With PBEsol, we obtain for HgMg3S6Zn2 [No. 156] a bulk modulus K of 63 GPa.
With optB88-vdW, we obtain for Sb2Zn [No. 98] a N(E) within ~0.2 eV of EF of 0.139 states/eV per atom.
With HISS, we obtain for PtRhW [No. 129] a bulk modulus K of 305 GPa.
With PBEsol+SOC, we obtain for GeMn2SiY [No. 107] a N(E) within ~0.2 eV of EF of 0.577 states/eV per atom, a largest atomic spin magnetic moment of 1.889 Bohr magnetons and a magnitude of the largest atomic orbital magnetic moment of 0.026 Bohr magnetons.
Calculations on F6LiRu [No. 149] ((11-20) in-plane biaxial strain of +3%) with CHGNet 0.3.0 (machine-learned potential) yield an E(ε) − E(0) of 2.905 meV atom⁻¹ and an average in-plane stress (σxx + σyy)/2 (tensile > 0) of 1.124 GPa.
Calculations on C3Cr4NTi4 [No. 107] with BEEF-vdW yield an atomic volume of 10.8 Å³/atom.
With PBEsol, we obtain for AsIn3NSb [No. 156] (-0.5% axial strain in the [1-100] direction) (remark: doubtful) a dimensionless electron–phonon coupling λel-ph of 0.428 and a mean free path le of conduction electrons at 300 K of 5.780 nm.
Calculations on AuBa2IO2 [No. 166] with PET-OMAD-S (machine-learned potential) yield an elastic stiffness constant C44 of 8.87 GPa, a polycrystalline Poisson's ratio ν (Hill average) of 0.371, a vL (polycrystal) of 2.924 km/s, a transverse acoustic velocity vT in polycrystalline form of 1.324 km/s and an elastic-constant Debye temperature TD of 146.4 K.
As measured, GaS (layered hexagonal, P63/mmc) has a highest zone-centre phonon of 359 cm⁻¹ (Raman spectroscopy). With r2SCAN, we obtain for GaS [No. 58] (remark: without LO-TO splitting) a maximum zone-center phonon frequency (no LO-TO splitting) of 399 cm-1.
Calculations on S5V2 [No. 11] ((001) in-plane biaxial strain of -0.5%) with rVV10 yield an E(ε) − E(0) of 0.308 meV atom⁻¹ and an average in-plane stress (σxx + σyy)/2 (tensile > 0) of -0.468 GPa.
Calculations on AlGaMg6 [No. 123] with PET-OMat-S (machine-learned potential) yield a softest optical mode frequency at q = 0 (negative if unstable) of 92.57 cm-1.
With SCAN+rVV10, we obtain for Al4NbZr [No. 216] a computed band gap Eg of 0.00 eV.
With rVV10, we obtain for Br5ILa2 [No. 8] a heat of formation of -2.26 eV/atom.
With MACE-MPA-0 (machine-learned potential), we obtain for KMg2GaO4 [I-42m] a heat of formation of -2.26 eV/atom.
Calculations on AsCsZn [No. 12] with r2SCAN yield a static dielectric constant of 10.8.
With PBEsol, we obtain for Cs2GeH6Si [No. 6] an atomic volume of 20.1 Å³/atom.
With mBEEF, we obtain for AlBi2Ga3P2 [No. 5] (remark: doubtful: it includes the strain energy of another functional's geometry) an energy of mixing ΔE_mix (reference states: Al2PBi and Ga2PBi, both in space group I-42d) of 3.424 meV atom⁻¹.
Calculations on Mg3N2 [No. 194] with SevenNet-0 (machine-learned potential) (remark: without LO-TO splitting) yield a maximum zone-center phonon frequency (no LO-TO splitting) of 604 cm-1.
With r²SCAN+D3(BJ), we obtain for AsCu4 [No. 87] (+1.2% axial strain in the [110] direction) an atomic volume of 12.2 Å³/atom.
With LDA, we obtain for Bi3S6Sc [No. 148] an atomic volume of 25.3 Å³/atom.
With HSE06, we obtain for CaAg4P2 [Cmmm] a computed band gap Eg of 0.00 eV.
Calculations on Mo2N [R-3m] with HSE06 yield a N(E) within ~0.2 eV of EF of 0.387 states/eV per atom and a mean Fermi speed of 4.993 10⁵ m/s.
Calculations on GaIr2Sc [No. 225] ((110) in-plane biaxial strain of -2%) with PBEsol yield a N(E) within ~0.2 eV of EF of 0.105 states/eV per atom, an E(ε) − E(0) of 15.52 meV atom⁻¹ and an average in-plane stress (σxx + σyy)/2 (tensile > 0) of -8.807 GPa.
Calculations on PtNi2Ga [P4/mmm] with TM yield a N(E) within ~0.2 eV of EF of 0.656 states/eV per atom, a mean Fermi speed of 2.982 10⁵ m/s, a near-EF spin polarization of -42.02 % and a largest atomic spin magnetic moment of 0.402 Bohr magnetons.